1. C49 TiSi2 (Cmcm), +4.5% uniaxial strain along [001]: PET-OMat-S (machine-learned potential) mean atomic volume 14.7 Å^3/atom [experiment: unstrained TiSi2 (Fddd): volume = 14.14 Å³/atom (diffraction)]
2. rock salt hafnium(IV) carbide (Fm-3m): DFT-PBEsol mean atomic volume 12.2 Å^3/atom
3. MgCdIn (F-43m): rMS-RPBEl mean atomic volume 25.4 Å^3/atom
4. 211 MAX phase vanadium aluminium carbide: HISS mean atomic volume 11.4 Å^3/atom
5. RaPbSO6 (P312): PET-MAD-S 1.6 (machine-learned potential) mean atomic volume 15.1 Å^3/atom
6. Sc2PdAg (P4/mmm): BEEF-vdW mean atomic volume 19.6 Å^3/atom
7. AcCuOTe (P4/nmm), under biaxial strain of +1% in the (001) plane: DFT-r2SCAN mean atomic volume 22.0 Å^3/atom
8. Ca2Sc6O (Fm-3m): MACE-MPA-0 (machine-learned potential) mean atomic volume 24.0 Å^3/atom
9. ScIn2SbTe6 (Pm): r2SCAN+rVV10 mean atomic volume 34.1 Å^3/atom
10. Ba2ZnAl (R3m): DFT-r2SCAN mean atomic volume 41.1 Å^3/atom
11. TaVN2 (Cmc21): DFT-HSE06 mean atomic volume 9.6 Å^3/atom
12. Sn2SSeTe2 (P3m1): DFT (LDA) mean atomic volume 25.5 Å^3/atom